First-principles data

[MACE-MPA-0+D3(BJ) (machine-learned potential)] ZnMgO2 (P3m1, trigonal): energy relative to the R3m structure = -17.18 meV/atom
[MACE-MPA-0 (machine-learned potential)] Mg3Zn5O8 (Pm): formation energy = -2.00 eV/atom
[PET-OMAD-S (machine-learned potential)] Ga2InNAs2 (P3m1, trigonal): bulk modulus = 72 GPa
[WC] GaBSb2 (R3m, rhombohedral) (remark: doubtful: it includes the strain energy of another functional's geometry): formation energy = 0.30 eV/atom
[DFT (PBEsol)] AlScN2 (I-42d, tetragonal): density = 3.384 g/cm³, mean distance to the nearest neighbour = 1.958 Å, lattice constant a = 4.660 Å, lattice constant c = 9.037 Å, mean distance from the Sc site to its 4 nearest neighbours = 2.088 Å
[DFT-LDA] ZrGeO4 (R-3m), +1.2% shear strain between [1-100] and [0001]: computed smallest direct gap = 4.596 eV
[DFT (PBEsol)] NbVNa2O6 (Fm-3m, cubic) (remark: doubtful): mean electron effective mass = 0.38 m_e
[DFT (PBEsol)] Ti3C2Ge MAX phase, 3 GPa: density of states within about 0.4 eV of the Fermi level = 0.300 states/eV per atom
[DFT (PBE)] Cr3C2N (P-62m, hexagonal) (remark: doubtful): lattice constant a = 4.678 Å, lattice constant c = 2.595 Å, density = 6.551 g/cm³, mean distance to the nearest neighbour = 2.025 Å, shortest distance from Cr to its first shell of neighbours = 2.021 Å, longest distance from Cr to its first shell of neighbours = 2.032 Å
[PBEsol+U] zinc-blende ZnO: Poisson's ratio (Hill average) = 0.367, longitudinal speed of sound in a polycrystal = 5.968 km/s, transverse speed of sound in a polycrystal = 2.738 km/s, elastic Debye temperature = 401.8 K; vs observed: ZnO (P63mc): Poisson's ratio = 0.358 (single crystal), Debye temperature = 419 K (298 K, from elastic constants, sound velocities); ZnO (hexagonal, point group 6mm, P63mc): longitudinal speed of sound = 6400 m/s (single crystal, extensional mode); ZnO (zincite, P63mc): transverse speed of sound = 2.95 km/s
[r2SCAN meta-GGA] VTeO3F (P2_1/m, monoclinic): net magnetic moment = 0.00 μB/atom
[PBE+rVV10L+U] BiTiO3 (Pm-3m), at 8 GPa: computed band gap = 0.00 eV
[MACE-MPA-0 (machine-learned potential)] GaHg2AgO4 (P2/m, monoclinic) (remark: without LO-TO splitting): highest zone-center phonon frequency = 596 cm-1
[DFT (PBEsol)] AlB2-type TiB2 (P6/mmm, hexagonal), 12 GPa: lattice constant a = 2.981 Å, lattice constant c = 3.130 Å, density = 4.789 g/cm³, mean distance to the nearest neighbour = 1.923 Å, shortest distance from B to its first shell of neighbours = 1.721 Å, longest distance from B to its first shell of neighbours = 1.721 Å; vs observed: TiB2 (P6/mmm) at ambient pressure: density = 4.48 g/cm³ (ceramic); TiB2 (hexagonal, P6/mmm) at ambient pressure: a = 3.028 Å
[r2SCAN meta-GGA] ZnCd3S3Se (Pm, monoclinic), +0.75% uniaxial strain parallel to [010]: hole mass (harmonic mean over directions) = 0.390 m_e, energy relative to the unstrained cell = 0.192 meV/atom, uniaxial stress, positive in tension = 0.404 GPa
[DFT-LDA] SnPb3S4 (Cmmm), at 6 GPa: volume = 23.1 Å³/atom
[PET-OMat-S (machine-learned potential)] Si (Ia-3, cubic): volume = 18.4 Å³/atom; vs observed: volume = 18.26 Å³/atom (diffraction)
[HSEsol] AlSb (F-43m): computed smallest direct gap = 2.179 eV; vs observed: smallest direct gap = 2.15 eV
[PBE+D3(BJ)] epsilon-InSe: computed smallest direct gap = 0.277 eV; vs observed: band gap = 1.31 eV (4 K, near-band-edge photoluminescence peak)
[DFT (PBE)] FePt3 (Pm-3m, cubic), same cell size and shape as Ni3Fe: elastic constant C12 = 686.3 GPa, elastic constant C44 = 376.4 GPa, largest spin moment on one atom = 2.466 μB, Poisson's ratio (Hill average) = 0.347, longitudinal speed of sound in a polycrystal = 6.963 km/s, transverse speed of sound in a polycrystal = 3.370 km/s; vs observed: unstrained FePt3 (Cu3Au type, Pm-3m): ordered moment = 3.3 μB (for Fe, atomically ordered, neutron diffraction)
[revPBE] In3Sc4YN8 (Pm, monoclinic), biaxially strained by -1% in the (001) plane: computed smallest direct gap = 1.174 eV
[DFT (PBE)] NbTaK2Se6 (Pmm2, orthorhombic): volume = 29.3 Å³/atom
[PET-MAD-S 1.6+D3(BJ) (machine-learned potential)] Ti2CaBaO6 (P4/mmm, tetragonal), biaxially strained by +1.5% in the (001) plane: energy relative to the unstrained cell = 6.115 meV/atom, mean in-plane stress, positive in tension = 5.312 GPa
[PET-OMat-S (machine-learned potential)] GaBAsSb (Pmm2, orthorhombic): formation energy = 0.18 eV/atom
[WC] Hg2TeS (R-3m, rhombohedral), same cell size and shape as Pb2TeS: density of states within about 0.2 eV of the Fermi level = 0.633 states/eV per atom, mean Fermi velocity = 4.561 10⁵ m/s
[WC] elpasolite (AlNaK2F6), biaxially strained by +2% in the (111) plane: mean electron effective mass = 0.54 m_e
[r2SCAN meta-GGA] CuAl (P-6m2, hexagonal): volume = 13.3 Å³/atom; vs observed: CuAl (C2/m): volume = 14.03 Å³/atom (diffraction)
[RPBE+SOC] GeGaSbTe4, sheet, +2.4% biaxial strain in its plane (remark: doubtful): ionization energy = 5.00 eV
[PET-MAD-S 1.6 (machine-learned potential)] delta′-NbN, starting model isostructural with NiAs: elastic constant C44 = 286.4 GPa, energy relative to the P63/mmc structure = 184.2 meV/atom, Poisson's ratio (Hill average) = 0.189, longitudinal speed of sound in a polycrystal = 8.324 km/s, transverse speed of sound in a polycrystal = 5.157 km/s, elastic Debye temperature = 764.2 K; vs observed: NbN (hexagonal epsilon-NbN, P63/mmc): Poisson's ratio = 0.272 (ceramic, 300 K, ultrasonic interferometry), longitudinal speed of sound = 8.77 km/s (ceramic, 300 K, ultrasonic interferometry), transverse speed of sound = 4.91 km/s (ceramic, 300 K, ultrasonic interferometry), Debye temperature = 738 K (ceramic, 300 K, from elastic constants, ultrasonic interferometry)
[DFT (PBE)] Ga5In2As7 (R3m, rhombohedral), biaxially strained by +1% in the (0001) plane: strain normal to the (0001) plane = -0.447 %
[DFT (PBE)] Cu2HfZr (Pmma, orthorhombic): longest distance from Hf to its first shell of neighbours = 3.308 Å
[DFT-LDA] PbBeN2 (P-6m2, hexagonal) (remark: doubtful: it includes the strain energy of another functional's geometry): formation energy = 1.05 eV/atom